Simulation summary

[rVV10] WMo3S8 (No. 187): V/N = 18.6 Å^3/atom
[GGA-PBEsol] In4Ga2P3Sb3 (Pmm2): V/N = 27.8 Å^3/atom
[PBEsol+D3] ZnSb2S (No. 160): V/N = 25.7 Å^3/atom
[HSE06 hybrid DFT] Ta6CN5 (No. 187): V/N = 10.8 Å^3/atom
[MACE-MPA-0 (machine-learned potential)] BaZnGe (No. 194), +2.4% biaxial strain in the (0001) plane: V/N = 29.2 Å^3/atom; vs measured: unstrained BaZnGe (P63/mmc): volume 27.68 Å³/atom (diffraction)
[GGA-PBEsol] Cd3ZnS4 (No. 215): V/N = 23.3 Å^3/atom
[r2SCAN meta-GGA] Hf2InS (No. 160): V/N = 19.9 Å^3/atom
[r²SCAN+SOC] MgLaCuP2 (P3m1), -0.8% biaxial strain in the (11-20) plane: V/N = 20.4 Å^3/atom
[GGA-PBEsol] Hf4Ge4SeS3 (No. 107): V/N = 17.3 Å^3/atom
[PET-OMAD-S (machine-learned potential)] ε-Ti2N (P42/mnm): V/N = 12.0 Å^3/atom; vs measured: volume 12.37 Å³/atom (diffraction)
[r²SCAN+D3(BJ)] SiO2 (No. 164): V/N = 9.3 Å^3/atom; vs measured: SiO2 (P3121): volume 12.62 Å³/atom (diffraction)
[WC] BaSiN2 (I-42d): V/N = 14.4 Å^3/atom; vs measured: BaSiN2 (Cmce): volume 15.09 Å³/atom (150 K, diffraction)
[PET-MAD-S 1.6 (machine-learned potential)] MgTi2Sn (P4/mmm): V/N = 18.7 Å^3/atom
[r2SCAN meta-GGA] Ga2Sc2AlN5 (No. 160): V/N = 10.0 Å^3/atom
[r2SCAN meta-GGA] Rb2CaCl2I2 (No. 139), at 4.5 GPa: V/N = 32.3 Å^3/atom
[GGA-PBEsol] Ca2Pd3In (No. 166): V/N = 19.7 Å^3/atom
[HSE06 hybrid DFT] LaAl2B2 (No. 164): V/N = 16.4 Å^3/atom
[GGA-PBEsol] Co2PtNi2 (No. 12): V/N = 11.4 Å^3/atom
[PET-MAD-S 1.6 (machine-learned potential)] In2GaN3 (No. 164), at 10 GPa: V/N = 11.0 Å^3/atom
[r²SCAN+rVV10] TiRh2 (No. 194): V/N = 14.2 Å^3/atom
[HSE06 hybrid DFT] Ca3NP (P63/mmc): V/N = 21.4 Å^3/atom; vs measured: Ca3NP (Pm-3m): volume 21.16 Å³/atom (diffraction)
[mBEEF] Al5NPAs3 (No. 8): V/N = 19.1 Å^3/atom
[DFT-LDA] In4Se3S (No. 160), -1% biaxial strain in the (0001) plane: V/N = 27.1 Å^3/atom
[DFT-LDA] GaTaO4 (No. 65), +3% uniaxial strain along [010]: V/N = 10.9 Å^3/atom